At the r²SCAN+rVV10 level, PdTe2 [P-3m1] shows a unit-cell parameter a of 4.052 angstrom and a c-axis length of 5.161 angstrom. As measured, PdTe2 (P-3m1) has a = 4.028 Å (Cd(OH)2 (C6) type).
According to r²SCAN+rVV10, Heusler Ni2TaAl has a unit-cell parameter a of 5.920 angstrom. Experiment gives Ni2TaAl (Fm-3m) a = 5.96 Å.
At the r²SCAN level, CsCl-type HoRh shows a unit-cell parameter a of 3.386 angstrom. As measured, HoRh (Pm-3m) has a = 3.377 Å (CsCl type, 298 K).
According to PBEsol, ThSi2-type barium digermanide [#141] has a unit-cell parameter a of 4.725 angstrom and a c-axis length of 14.592 angstrom. In the lab, it shows a = 4.769, c = 14.737 Å (diffraction).
According to PBE, CdCl2-type cobaltous chloride has a unit-cell parameter a of 3.554 angstrom and a c-axis length of 19.955 angstrom. Experiment gives it a = 3.544 Å (CdCl2 type).
At the RPBE level, manganic oxide [#61] shows a unit-cell parameter a of 9.563 angstrom, a b-axis length of 9.588 angstrom and a c-axis length of 9.564 angstrom. When it is measured, a = 9.412, b = 9.418, c = 9.423 Å (diffraction, on the paper's own axes).
At the r²SCAN0 level, demicheleite-(I) (bismuth thioiodide) [#62] shows a unit-cell parameter a of 8.755 angstrom, a b-axis length of 4.181 angstrom and a c-axis length of 10.632 angstrom. As measured, BiSI (Pnma) has a = 8.513, b = 4.176, c = 10.262 Å (powder X-ray diffraction, on the paper's own axes).
According to r²SCAN0, zinc-blende indium monoantimonide [#216] has a unit-cell parameter a of 6.502 angstrom. Experimentally, InSb (F-43m) has a = 6.48 Å (300 K).
According to rVV10, Cs1 Sb1 Se2 [#14] has a unit-cell parameter a of 7.716 angstrom, a b-axis length of 10.164 angstrom, a c-axis length of 7.576 angstrom and a β angle of 102.21 °.
According to PBEsol, SeCl4 [C2/c] has a unit-cell parameter a of 17.227 angstrom, a b-axis length of 9.876 angstrom, a c-axis length of 15.657 angstrom and a β angle of 114.96 °.
According to r²SCAN+rVV10, PbFCl-type barium chlorofluoride has a unit-cell parameter a of 4.375 angstrom and a c-axis length of 7.189 angstrom. Measurements on BaClF (P4/nmm) find a = 4.38, c = 7.23 Å (E01 type, X-ray diffraction).
According to B3LYP, rhombohedral diantimony tritelluride (remark: it relaxed far from the starting structure) has a unit-cell parameter a of 4.386 angstrom and a c-axis length of 43.717 angstrom. Experiment gives it a = 4.252 Å (trigonal).
According to r²SCAN0, α-zirconium monosilicide [#62] has a unit-cell parameter a of 6.972 angstrom, a b-axis length of 3.784 angstrom and a c-axis length of 5.290 angstrom. In experiments on it, a = 6.993, b = 3.784, c = 5.3 Å (powder, Debye-Scherrer XRD, on the paper's own axes).
According to revPBE+D3, tetragonal BaTiO3 [P4mm] has a unit-cell parameter a of 3.975 angstrom and a c-axis length of 4.094 angstrom. Measurements on BaTiO3 (P4mm) find a = 3.995, c = 4.034 Å (tetragonal, 298 K).
At the r²SCAN level, Lu5Sn3 [P63/mcm] shows a unit-cell parameter a of 8.733 angstrom and a c-axis length of 6.380 angstrom.
According to optB86b-vdW, zinc tungsten oxide [#13] has a unit-cell parameter a of 4.687 angstrom, a b-axis length of 5.748 angstrom, a c-axis length of 4.937 angstrom and a β angle of 90.59 °. In experiments on ZnWO4 (P2/c), a = 4.689 Å (single crystal, 293 K, single-crystal X-ray diffraction, on the paper's own axes).
According to vdW-DF2, gamma-titanium monoaluminide has a unit-cell parameter a of 2.846 angstrom and a c-axis length of 4.117 angstrom. Experiment gives TiAl (tetragonal P4/mmm) a = 2.826, c = 4.074 Å (phase in multiphase Dy-doped Ti-Al alloy, XRD Rietveld refinement).
At the revPBE level, montebrasite (LiAl(PO4)(OH)) shows a unit-cell parameter a of 5.130 angstrom, a b-axis length of 5.300 angstrom, a c-axis length of 7.195 angstrom, a lattice angle α of 106.61 °, a β angle of 109.09 ° and an angle between the a and b axes of 98.02 °. Experimentally, LiAl(PO4)(OH) (P-1) has a = 5.18, b = 7.15, c = 5.04 Å (triclinic montebrasite, structure determination from earlier work, on the paper's own axes).
According to MS2, tetragonal strontium acetylide [#139] has a unit-cell parameter a of 4.085 angstrom and a c-axis length of 6.789 angstrom. Measurements on SrC2 (I4/mmm) find a = 4.11, c = 6.68 Å (tetragonal).
According to r²SCAN, orthorhombic molybdenum hemicarbide has a unit-cell parameter a of 4.721 angstrom, a b-axis length of 6.053 angstrom and a c-axis length of 5.211 angstrom. Experiment gives it a = 4.733, b = 6.029, c = 5.205 Å (orthorhombic beta phase, 300 K, Pbcn setting, powder XRD, on the paper's own axes).
At the LDA level, Laves phase CsBi2 [#227] shows a unit-cell parameter a of 9.511 angstrom. In the lab, CsBi2 (Fd-3m) shows a = 9.746 Å (C15).
At the PBE+D3 level, siderite (iron(II) carbonate) [#167] (remark: D3 may have made this false) shows a unit-cell parameter a of 4.694 angstrom and a c-axis length of 15.231 angstrom. As measured, it has a = 4.689, c = 15.373 Å (siderite, calcite type).
At the LAK level, Cl7 Nb3 Se5 [#11] shows a unit-cell parameter a of 7.958 angstrom, a b-axis length of 12.873 angstrom, a c-axis length of 8.157 angstrom and a β angle of 106.71 °.
At the PBE level, Au2 Y1 [#139] shows a unit-cell parameter a of 3.750 angstrom and a c-axis length of 9.076 angstrom. In experiments on it, a = 3.691, c = 8.959 Å (MoSi2 type).
At the optB88-vdW level, B33 HfPt shows a unit-cell parameter a of 3.409 angstrom, a b-axis length of 10.336 angstrom and a c-axis length of 4.282 angstrom.
According to MS2, rock-salt PbSe [Fm-3m] has a unit-cell parameter a of 6.118 angstrom. Experimentally, it has a = 6.123 Å (rocksalt).
According to MS2, AlN [F-43m] has a unit-cell parameter a of 4.364 angstrom. In the lab, AlN (F-43m) shows a = 4.373 Å (zincblende).
At the OFR2 level, C49 zirconium disilicide shows a unit-cell parameter a of 3.680 angstrom, a b-axis length of 14.824 angstrom and a c-axis length of 3.659 angstrom. In the lab, ZrSi2 (Cmcm) shows a = 3.698, b = 14.761, c = 3.665 Å (X-ray powder diffraction, on the paper's own axes).
According to LDA, B2 MgAg [Pm-3m] has a unit-cell parameter a of 3.235 angstrom. Measurements on MgAg (Pm-3m) find a = 3.23 Å (diffraction).
According to PBE+D3, Ga3 Rh1 [#136] has a unit-cell parameter a of 6.498 angstrom and a c-axis length of 6.536 angstrom. Experiment gives it a = 6.481, c = 6.527 Å (powder XRD).
According to r²SCAN, V5Si3 [I4/mcm] has a unit-cell parameter a of 9.361 angstrom and a c-axis length of 4.702 angstrom. Experimentally, V5Si3 (I4/mcm) has a = 9.428, c = 4.755 Å (tetragonal).
According to PBEsol, alpha-stannous selenide [#62] has a unit-cell parameter a of 11.414 angstrom, a b-axis length of 4.150 angstrom and a c-axis length of 4.372 angstrom. In experiments on it, a = 11.502, b = 4.153, c = 4.443 Å (alpha-SnSe, GeS type, orthorhombic Pnma, Pnma setting, powder x-ray diffraction, on the paper's own axes).